Simulation summary

HgZn3S4 (space group #156), -0.75% biaxial strain in the (0001) plane; HSE06@PBE; calculated band gap 1.74 eV
Cs6ZnSnS6 (space group Cm), +1.2% biaxial strain in the (100) plane; DFT (PBEsol); electron band mass 0.41 m₀
TlGaSeTe (space group #160); RPBE+D3; average volume per atom 31.1 Å^3/atom
rutile (titanium dioxide); DFT (PBE); average volume per atom 10.7 Å^3/atom [experiment: volume 10.38 Å³/atom (diffraction)]
CuAl2Se4 (space group Fd-3m); DFT (PBEsol); mass density 5.091 g cm⁻³; average nearest-neighbor distance 2.416 angstrom; a 10.42 angstrom; average distance from the Al site to its 6 nearest neighbors 2.543 angstrom
TiNbO4 (space group #65), +1.5% shear strain between [001] and [010]; SevenNet-l3i5 (machine-learned potential); strain energy 0.696 meV per atom; τ 1.291 GPa
PbBiFeTiO6 (space group #44), -1.5% biaxial strain in the (100) plane, other dimensions held; DFT-LDA; maximum atom-resolved spin moment 4.008 μB
Bi2Te3-type indium(III) telluride; r2SCAN+D3(BJ); mass density 6.593 g cm⁻³; average nearest-neighbor distance 2.933 angstrom; a 4.270 angstrom; length of lattice vector c 29.30 angstrom; average distance from the In site to its 6 nearest neighbors 3.012 angstrom [experiment: a = 4.27, c = 29.65 Å (tetradymite type, high-pressure phase); In2Te3 (cubic, F-43m): density 5.75 g/cm³ (298 K)]
SiSn (space group #166); GFN1-xTB (tight binding); average volume per atom 26.4 Å^3/atom
Ti2SiN4 (space group #9); DFT (PBEsol); average volume per atom 10.9 Å^3/atom
LiCoOSe (space group #160), at 4.5 GPa; DFT (PBEsol); wavenumber of the lowest-lying optical phonon at the Brillouin zone centre (negative if imaginary) 198.7 1/cm
Sn7Si (space group #156); PET-MAD-S 1.6 (machine-learned potential); average volume per atom 33.4 Å^3/atom
Ba2ZnOsO6 (space group Fm-3m); MACE-MPA-0 (machine-learned potential); average volume per atom 13.9 Å^3/atom
SiGe (space group #156); DFT (PBEsol); average volume per atom 21.3 Å^3/atom
TlBiS2 (thallium bismuth sulfide) (space group #166), at 0.5 GPa; r2SCAN meta-GGA; change in cell volume -1.063 %
KCoF3 (space group P4/mmm), at 4.5 GPa; DFT-LDA; calculated band gap 0.00 eV
SnCSi6 (space group #160), +1.5% biaxial strain in the (0001) plane; r2SCAN meta-GGA (remark: doubtful); density of electronic states g(E) within roughly 0.2 eV on either side of the Fermi level 0.056 states/eV per atom
hexagonal boron nitride, -2.4% uniaxial strain along [0001]; DFT-LDA; calculated band gap 3.23 eV [experiment: unstrained BN (hexagonal, P63/mmc): band gap 6.4 eV (approximate)]
InGaSSe, sheet, -0.75% biaxial strain in its plane; DFT (PBEsol) (remark: without LO-TO splitting); highest phonon wavenumber at q = 0 (without LO–TO splitting) 315 1/cm
Ga2PAs (space group #115); r2SCAN meta-GGA; average volume per atom 21.5 Å^3/atom
WTiGe2 (space group #25); PET-MAD-S 1.6 (machine-learned potential); average volume per atom 15.7 Å^3/atom
Zn7Se2Te5 (space group R3m), -1.6% biaxial strain in the (0001) plane; Stillinger-Weber (force field); strain energy 5.879 meV per atom; mean in-plane stress σ∥ (positive = tensile) -2.358 GPa
WTiCN (space group P-3m1), -1.5% biaxial strain in the (0001) plane; DFT (PBE); D(EF) 0.678 states/eV per atom
Pr8MnFe3 (space group #186); DFT (PBE); average volume per atom 27.1 Å^3/atom